We ran r2SCAN meta-GGA on Y3Co3Ru in Cmcm, No. 63 and found that its mass per unit volume is 6.78 g/cc, its E_hull (compound itself excluded from the hull) is 63 meV atom⁻¹, its cohesive energy per atom is 4.85 eV atom⁻¹ and its total density of states (TDOS) at EF is 0.62 per eV per atom.
We ran HSE06 hybrid DFT on BaAl2SiS6 in P1, No. 1 and found that its theoretical smallest direct gap is 4.01 eV, its mass per unit volume is 2.94 g/cc and its E_hull (compound itself excluded from the hull) is 20 meV atom⁻¹.
We ran r2SCAN meta-GGA on ScFeGe2 in Pbam, No. 55 and found that its ΔHf is -0.48 eV atom⁻¹.
When Ba3RuO6 in P21/c, No. 14 is calculated with r2SCAN meta-GGA, the magnitude of the largest tight-binding hopping matrix element of the frontier d bands is 0.068 eV, the frontier d-level spread is 0.08 eV, the bandwidth W of the frontier d manifold is 0.78 eV and the dimension of the network formed by the dominant hoppings tij is 3.
When MgTiF6 in R-3, No. 148 is calculated with r2SCAN meta-GGA, the theoretical VBM–CBM gap is 5.35 eV.
We ran r2SCAN meta-GGA on Hf4C3Sb in P63/mmc and found that its mass per unit volume is 12.20 g/cc, its E_hull (compound itself excluded from the hull) is 6 meV atom⁻¹, its cohesive energy per atom is 7.32 eV atom⁻¹ and its total density of states (TDOS) at EF is 0.22 per eV per atom.
We ran r2SCAN meta-GGA on GdAsO3 in P21/c, No. 14 and found that its shear modulus G is 42 GPa and its E-modulus is 109 GPa.
We ran r2SCAN meta-GGA on orthorhombic CaFeO3 and found that its ΔHf is -2.27 eV atom⁻¹.
When LiSrP3O9 in P-1 is calculated with r2SCAN+rVV10, the mass per unit volume is 3.23 g/cc, the E_hull (compound itself excluded from the hull) is -8 meV atom⁻¹ and the cohesive energy per atom is 5.53 eV atom⁻¹.
When cubic BaSnO3 (non-spin-polarized) is calculated with r2SCAN meta-GGA, the incompressibility is 159 GPa. Experiment gives BaSnO3 (cubic perovskite, Pm-3m) a bulk modulus of 176 GPa (powder, 300 K, high-pressure synchrotron x-ray diffraction).
We ran optB86b-vdW on PdSe2I in Pmma, No. 51 and found that its net magnetization is 0.00 Bohr magnetons per atom.
We ran r2SCAN meta-GGA on Nb3Ga2C in P4132, No. 213 and found that its atomic volume is 14.7 Å³ per atom.
When the (10-12) surface of Ba3NiSb2O9 in P-3m1 is calculated with r2SCAN meta-GGA (remark: may be polar), the surface energy is 1.18 J/m^2.
We ran r2SCAN meta-GGA on schreibersite (Fe3P) and found that its shear modulus G is 74 GPa and its E-modulus is 194 GPa.
When the (111) surface plane of Ca2Zn7Al in P-4m2, No. 115 is calculated with r2SCAN meta-GGA (remark: perhaps lowered by a distortion), the surface energy is 1.00 J/m^2.
When LiBi4Nb3O14 in C2/c, No. 15 is calculated with HSE06 with spin-orbit coupling, the Rashba-like share of the spin pattern at the bottom of the conduction band (HSE06 hybrid functional) is 0.00 %, the HSE06 VBM valley splitting is 0.000 meV and the offset of the smallest direct gap above the band gap from the HSE06 hybrid functional with spin-orbit interaction is 0.06 eV.